With PET-OMAD-S+D3(BJ) (machine-learned potential), we obtain for ordered Ag$_{2}$Te$_{0.75}$Se$_{0.25}$ in P1 a volume of 20 Å³ per atom.
With HSE06, we obtain for Zn$_{4}$AgAu$_{3}$ in R$\bar{3}$m a volume of 16 Å³ per atom.
Calculations on Pb7Sn3 in C2/m with HSEsol yield a volume of 29 Å³ per atom.
With PBEsol, we obtain for Cu2Al3 in P-3m1 a volume of 15 Å³ per atom.
With EAM (force field), we obtain for L12 AlCu$_{3}$ a volume of 13 Å³ per atom.
Calculations on hcp Mg in P6$_{3}$/mmc (-1.2% uniaxial strain along [11-20]) with r2SCAN+D3(BJ) yield a volume of 22 Å³ per atom. Measurements on unstrained Mg (P63/mmc) find a volume of 23.79 Å³/atom (diffraction).
With rev-vdW-DF2, we obtain for Sc$_{2}$Ge in P4/nmm a volume of 20 Å³ per atom.
Calculations on Sr$_{4}$GeSeI$_{2}$ in P2/m with optB88-vdW yield a volume of 37 Å³ per atom.
Calculations on Hf5Sc3In in Fmm2 with MACE-MPA-0 (machine-learned potential) yield a volume of 22 Å³ per atom.
With HSE06, we obtain for ordered GaP$_{0.8}$Sb$_{0.2}$ in Cm a volume of 22 Å³ per atom.
With r2SCAN, we obtain for VHfP in P$\bar{6}$2m (remark: doubtful) a volume of 15 Å³ per atom.
Calculations on Nb$_{2}$TaSe$_{6}$H$_{3}$ in Cm with SCAN+rVV10 yield a volume of 17 Å³ per atom.
With HSE06, we obtain for Sr$_{3}$BaRa$_{2}$Se$_{6}$ in Cm a volume of 35 Å³ per atom.
Calculations on Zn$_{3}$Pd$_{2}$Sc$_{3}$Si in P$\bar{6}$2m with PET-OMAD-S (machine-learned potential) yield a volume of 17 Å³ per atom.
Calculations on YBa in P$\bar{3}$m1 with LDA yield a volume of 38 Å³ per atom.
With HISS, we obtain for Ru$_{2}$Sc$_{3}$Si in P4/mmm a volume of 17 Å³ per atom.
Calculations on TeO$_{2}$ in C2 (at 1.5 GPa) with PBEsol yield a volume of 14 Å³ per atom. As measured, TeO2 (P41212) at ambient pressure has a volume of 14.66 Å³/atom (diffraction).
Calculations on Cu$_{3}$Pt in Pm$\bar{3}$m (at 3 GPa) with HSE06 yield a volume of 13 Å³ per atom.
Calculations on Cd$_{2}$GeTe$_{4}$ in I$\bar{4}$ with vdW-DF3-opt2 yield a volume of 33 Å³ per atom.
Calculations on AlOsMn in P4/nmm (+2% uniaxial strain along [100]) with HSE06 yield a volume of 13 Å³ per atom.
With HSE06, we obtain for ordered Cd$_{0.75}$Zn$_{0.25}$Se in Amm2 a volume of 27 Å³ per atom.
With vdW-DF3-opt1, we obtain for PbCdSeTe in P3m1 (at 4.5 GPa) a volume of 29 Å³ per atom.
With PBEsol, we obtain for AuNO3 in R-3c a volume of 13 Å³ per atom.
With HSE06, we obtain for Mn$_{2}$OSe in I$\bar{4}$2d (remark: not the ground state) a volume of 19 Å³ per atom.
With PET-OMAD-S (machine-learned potential), we obtain for RuNi$_{3}$Nb$_{8}$ in C2/m a volume of 15 Å³ per atom.
Calculations on GaAlZn$_{2}$Ag$_{2}$S$_{6}$ in P1 with r2SCAN yield a volume of 21 Å³ per atom.
Calculations on CaSrPCl in P3m1 with PET-OMAD-S+D3(BJ) (machine-learned potential) yield a volume of 29 Å³ per atom.
Calculations on HgCs$_{2}$GeCl$_{6}$ in Fm$\bar{3}$m with r2SCAN yield a volume of 30 Å³ per atom.
Calculations on NbWSSe3 in P3m1 with r2SCAN+D3(BJ) yield a volume of 21 Å³ per atom.
With SCAN, we obtain for ZnIr$_{7}$ in Fm$\bar{3}$m a volume of 14 Å³ per atom.
Calculations on Ga2Al2BP5 in R3m with GFN1-xTB (tight binding) yield a volume of 20 Å³ per atom.
With PBEsol, we obtain for Pt$_{2}$Y$_{2}$Te in P$\bar{6}$m2 a volume of 25 Å³ per atom.